Computed values

DFT (r2SCAN) gives monoclinic Sr₂YAgSe₄ (space group P2/m) a hole eff. mass (directional harmonic avg.) of 0.536 m0 and a largest normal-mode wavenumber at the simulation cell's Brillouin-zone center of 194.6 cm⁻¹.
DFT (r2SCAN) gives monoclinic In₄GeO₈ (space group C2/m) an average first-shell bond length around the In site of 2.125 angstrom.
DFT (LDA) gives NbAu2 (space group I4/mmm) a cell volume per atom of 16.7 Å³ per atom. When NbAu2 (P6/mmm) is measured, the volume is 16.89 Å³/atom (diffraction).
DFT-PBEsol gives cubic ScTiMn₄ (space group F-43m) (-3% biaxial strain in the (111) plane, other dimensions held) an average DOS within approximately ±0.2 eV of the Fermi level of 1.253 states/eV per atom, a spin polarization near E_F of 20.74 %, a largest atomic spin magnetic moment of 0.546 μ_B, a total energy per atom referenced to zero strain of 34.94 meV/atom and a direction-averaged in-plane stress σ_ip (positive for tension) of -15.69 GPa.
DFT (r2SCAN) predicts that CaTi2Pt3 (space group P4/mmm) has an average DOS within approximately ±0.2 eV of the Fermi level of 0.804 states/eV per atom.
DFT-PBEsol predicts that cubic Ti₆IrBi (space group Pm-3) (remark: without LO-TO splitting) has a highest optical phonon frequency at Γ of 309 cm⁻¹.
DSH predicts that trigonal CsRb₂At₃ (space group P-3m1) (-0.5% biaxial strain in the (0001) plane) has a theoretical energy gap of 5.49 eV.
HISS+SOC gives rhombohedral Y₂RuNi₃ (space group R-3m) an average DOS within approximately ±0.2 eV of the Fermi level of 0.634 states/eV per atom.
DFT (r2SCAN) gives tetragonal ordered Cs₀.₅Rb₀.₅K₂TeH (space group I4/mmm) (-4.5% uniaxial strain along [110]) an average high-frequency dielectric constant of 3.656 and an isotropically averaged refractive index n(λ → ∞) of 1.912.
GFN1-xTB (tight binding) gives tungstenite (tungsten(IV) sulfide) (space group P6₃/mmc) (+2.25% shear strain between [11-20] and [0001]) (remark: doubtful: it relaxed to a cell whose proportions differ from the given one's by over 8%; without LO-TO splitting) a highest optical phonon frequency at Γ of 450 cm⁻¹. In experiments on unstrained WS2 (P63/mmc), the highest zone-centre phonon is 438.3 cm⁻¹ (powder, 300 K, infrared reflectance).
hybrid DFT (HSE06) gives monoclinic Ga₂Al₄N₃As₃ (space group Cm) (+1.6% uniaxial strain along [100]) (remark: doubtful: this method may have relaxed the cell to another structure than the given one) a theoretical energy gap of 0.69 eV.
v2-sregTM gives TaNi2Al (space group Fm-3m) (-0.5% biaxial strain in the (001) plane) an average DOS within approximately ±0.2 eV of the Fermi level of 0.570 states/eV per atom and a Fermi velocity averaged over the Fermi surface of 3.621 10⁵ m/s.
DFT-PBEsol predicts that tetragonal ZrFe₂Si₂ (space group I4/mmm) has a cell volume per atom of 13.4 Å³ per atom.
DFT (r2SCAN) predicts that tetragonal BaNa₂Y (space group P4/mmm) (remark: doubtful) has a Fermi velocity averaged over the Fermi surface of 2.299 10⁵ m/s.
DFT (r2SCAN) predicts that tetragonal Cd₂TeO (space group P-4m2) (remark: doubtful: the cell and its end members may not have kept one structure) has an alloy formation enthalpy from the F-43m parent compounds CdTe and CdO of 178.4 meV/atom.
r2SCAN+SOC gives PdIrGeSi (space group Cmmm) an average DOS within approximately ±0.2 eV of the Fermi level of 0.341 states/eV per atom.